CCdMnSc2 in #123, lattice fixed to that of Sc2MnAuC; hybrid DFT (HSE06); spin polarisation near the Fermi level 24.47 %; largest spin moment on one atom 3.209 μB
AsCsH4 in #5; PET-OMat-S (machine-learned potential) (remark: doubtful: it relaxed to a cell whose proportions differ from the given one's by over 8%; without LO-TO splitting); top optical phonon 2074 cm-1
As2Sc3Se in #12, C2/m ordered phase; MACE-MPA-0 (machine-learned potential); bulk modulus 76 GPa
silver metaphosphate in #148; DFT (LDA); energy of formation -1.75 eV/atom
CsF5NiRb in #44; WC; largest spin moment on one atom 0.752 μB
C8H6Br4 in #2, pressurized to 2 GPa; DD-RSH-CAM+SOC; calculated smallest direct gap 5.441 eV
HfK2O6Ta in #123; MACE-MPA-0 (machine-learned potential); energy of formation -2.76 eV/atom
Co4MnPd4 in #139, lattice fixed to that of MnCo4Ni4; DFT (r2SCAN); net moment 1.33 μB/atom
Au4In3Sn3 in #156; DFT (PBEsol) (remark: doubtful); density of states within about 0.2 eV of the Fermi level 0.298 states/eV per atom
GaIn2PtZr4 in #139; PET-MAD-S 1.6 (machine-learned potential); volume 20.2 Å³/atom
MgZn2Te3 in Cm; DFT (r2SCAN); volume 30.2 Å³/atom
CO2 in Pbcn; HSE06+D3 (remark: doubtful: two programs disagree under rVV10); volume 15.5 Å³/atom; vs experiment: CO2 (Pa-3): volume 14.82 Å³/atom (150 K, diffraction)